At the PET-OMat-S (machine-learned potential) level, LiNaSe$_{2}$ (P$\bar{6}$m2, #187) shows a cell volume per atom of 23.0 A^3/atom.
At the rigid-ion Morse (force field) level, Ti$_{2}$ZrBa$_{3}$O$_{9}$ (P4mm, #99) (+1.5% (001) biaxial strain) shows a cell volume per atom of 13.8 A^3/atom.
At the CHGNet 0.3.0 (machine-learned potential) level, zinc pyroarsenate (C2/m, #12) shows a cell volume per atom of 12.4 A^3/atom. As measured, Zn2As2O7 (C2/c) has a volume of 12.13 Å³/atom (240 K, diffraction).
According to PBEsol, Cd$_{2}$TeSe (P$\bar{4}$m2, #115) has a cell volume per atom of 31.1 A^3/atom.
According to PBEsol, Pd$_{2}$GeSi (P2$_{1}$, #4) (-1.5% (100) biaxial strain) has a cell volume per atom of 14.8 A^3/atom.
At the PBE+D3(BJ) level, Cu$_{2}$PBr (P$\bar{6}$m2, #187) (at 4 gigapascals) shows a cell volume per atom of 18.6 A^3/atom.
At the PBE level, SnCuPF (P4/mmm) shows a cell volume per atom of 17.9 A^3/atom.
At the PET-OMat-S (machine-learned potential) level, Ga2AlAs3 (Imm2) shows a cell volume per atom of 23.7 A^3/atom.
According to PBEsol, lithium niobate (C2/m, #12) has a cell volume per atom of 12.0 A^3/atom. When LiNbO3 (R3c) is measured, the volume is 10.61 Å³/atom (293 K, diffraction).
At the PBEsol level, Cu$_{2}$AgCo$_{2}$ (C2/m, #12) (+1% [001] uniaxial strain) shows a cell volume per atom of 12.1 A^3/atom.
At the PBEsol level, AlFe$_{2}$Mn (I4/mmm, #139) (+1% (100) biaxial strain) shows a cell volume per atom of 11.1 A^3/atom.
At the PBEsol level, Au$_{2}$LiCsCl$_{6}$ (I$\bar{4}$m2, #119) (at 3 gigapascals) shows a cell volume per atom of 24.8 A^3/atom.
At the PBE level, Ni$_{2}$PI (R$\bar{3}$m, #166) shows a cell volume per atom of 16.6 A^3/atom.
According to PET-OMat-S (machine-learned potential), 4H-silicon carbide (-4.5% (0001) biaxial strain) has a cell volume per atom of 9.7 A^3/atom. When unstrained SiC (R3m) is measured, the volume is 10.33 Å³/atom (diffraction).
At the PBE level, Al$_{5}$In$_{2}$ (R$\bar{3}$m, #166) shows a cell volume per atom of 19.8 A^3/atom.
According to rigid-ion Morse (force field), rutile tin dioxide has a cell volume per atom of 12.0 A^3/atom. Measurements on it find a volume of 11.92 Å³/atom (diffraction).